According to LAK, CsPbClBr2 [P4/mmm] has an electron effective mass of 0.26 electron masses.
At the optB86b-vdW level, In2Sn [Fm-3m, No. 225] (same cell size and shape as Mg2Sn) (remark: without LO-TO splitting) shows a highest zone-center phonon of 143 cm⁻¹.
According to PET-OMAD-S (machine-learned potential), BaPbZr2O6 [P4/mmm, No. 123] (+0.5% isotropic strain within the (001) plane) has a volume of 15 Å³ per atom.
According to GGA-PBE, CdTe has a lattice constant a of 6.619 Å, a density of 5.497 g/cm³ and a mean distance to the nearest neighbour of 2.866 Å. In experiments on it, a = 6.477 Å (sphalerite, 298 K) and the density is 5.86 g/cm³ (cubic).
At the GGA-PBEsol level, CdZn2O3 [Imm2, No. 44] (-0.75% isotropic strain within the (001) plane) shows a lattice constant a of 3.277 Å, a lattice constant b of 9.939 Å, a lattice constant c of 4.786 Å, a density of 6.204 g/cm³, a mean distance to the nearest neighbour of 1.998 Å and a shortest distance from Zn to its first shell of neighbours of 1.956 Å.
According to AM05, ThSbTe [P4/nmm, No. 129] has a computed band gap of 0.0 eV.
At the GGA-PBEsol level, MgZn3O4 [Cm] (at 5 GPa) shows a volume of 11 Å³ per atom.
According to GGA-PBE, Mn2Ta2O7 [Fd-3m, No. 227] (collinear AFM, moments changing sign from one (001) plane to the next) has a volume of 13 Å³ per atom.
At the MACE-MPA-0 (machine-learned potential) level, PbTi2GeO6 [P4mm, No. 99] (remark: without LO-TO splitting) shows a highest zone-center phonon of 817 cm⁻¹.
According to SevenNet-0 (machine-learned potential), Al3B5C [Amm2, No. 38] has a formation energy of 0.0 eV per atom.
According to GGA-PBE, scheelite-type CaSeO4 (same cell size and shape as CaMoO4) has a mean distance to the nearest neighbour of 1.823 Å and a mean distance from the Se site to its 4 nearest neighbours of 1.684 Å.
According to LDA, CoPt2Ni [Pmmm] (-4.5% biaxial strain in the (001) plane) has a density of states within about 0.2 eV of the Fermi level of 1.422 states/eV per atom, a mean Fermi velocity of 2.871 10⁵ m/s, a spin polarisation near the Fermi level of -23.35 % and a largest spin moment on one atom of 1.597 μB.
At the GGA-PBEsol level, Al2Cu [I4/mcm, No. 140] (at 9 GPa) shows a density of 4.822 g/cm³, a mean distance to the nearest neighbour of 2.451 Å and a shortest distance from Cu to another atom of 2.341 Å. As measured, Al2Cu (θ, I4/mcm) at ambient pressure has a density of 4.36 g/cm³.
According to GGA-PBEsol, TiTaAlC [P-3m1] (-3% biaxial strain in the (0001) plane) has a lattice constant a of 2.966 Å, a lattice constant c of 14.01 Å, a density of 8.334 g/cm³, a mean distance to the nearest neighbour of 2.291 Å, a shortest distance from Ta to its first shell of neighbours of 2.141 Å and a longest distance from Ta to its first shell of neighbours of 2.141 Å.
At the PBE+U level, olivine-type CaMnSiO4 shows a formation energy of -3.1 eV per atom.
At the LDA level, FeNiBi2 [Cmmm, No. 65] (uniaxial strain ∥ [100]: +2.4%) shows a magnetic moment of 0.6 μB per atom.
At the GGA-PBE level, PtCoNi6 [R-3m, No. 166] shows a computed band gap of 0.0 eV.
According to PBE+D3(BJ), CdSnO3 [R32, No. 155] (-3% isotropic strain within the (0001) plane) has an energy relative to the unstrained cell of 21.55 meV/atom and a mean in-plane stress, positive in tension of -8.685 GPa.
According to GW (G₀W₀@PBE), hexagonal InGaO3 has a computed smallest direct gap of 3.122 eV. Experimentally, InGaO3 (β-Ga2O3 type, C2/m) has a band gap of 3.3 eV (approximate).
According to LAK, Si3C2Ge [Imm2, No. 44] (uniaxial ε_[100] = +1.6%, ε⊥ = 0) has a density of states within about 0.2 eV of the Fermi level of 0.123 states/eV per atom.
At the TPSS level, MnFe2Pd2Ni7 [Pmm2, No. 25] (uniaxial strain ∥ [010]: +0.8%) shows a density of states within about 0.4 eV of the Fermi level of 0.709 states/eV per atom, a spin polarisation near the Fermi level of -47.01 % and a largest spin moment on one atom of 3.628 μB.
According to PET-OMat-S (machine-learned potential), ReMn2Sn [Fm-3m, No. 225] (remark: without LO-TO splitting) has a highest zone-center phonon of 240 cm⁻¹.
According to mBJ, Ca2SrTi3O9 [Amm2] has a computed smallest direct gap of 3.269 eV.
According to GW (G₀W₀@PBE), rock-salt PbTe [Fm-3m] has a computed band gap of 1.0 eV. In the lab, PbTe (Fm-3m) shows a band gap of 0.29 eV (powder, diffuse reflectance).